Q: What does DFT (r2SCAN) give for UCo (space group I213, no. 199)?
A: The highest vibration at Γ, without the longitudinal shift is 231 cm⁻¹, the lowest optical vibration is 38 cm⁻¹ and the root-mean-square frequency of the vibrations is 145.3 cm⁻¹.

Task: estimate the r2SCAN+rVV10 result for Na2C2O4 (space group P21/c, no. 14).
Answer: highest vibration at Γ, without the longitudinal shift 1659 cm⁻¹, scattering efficiency of the strongest Raman line between 120 and 400 cm⁻¹ 22.1 10⁻⁹ per cm and steradian, share of the strongest Raman line between 120 and 400 cm⁻¹ in the spectrum's area 13 % and scattering efficiency of all the Raman lines between 120 and 400 cm⁻¹, longitudinal ones aside 61.8 10⁻⁹ per cm and steradian
When Na2C2O4 (P21/c) is measured, the highest zone-centre phonon is 1643 cm⁻¹ (Raman microprobe).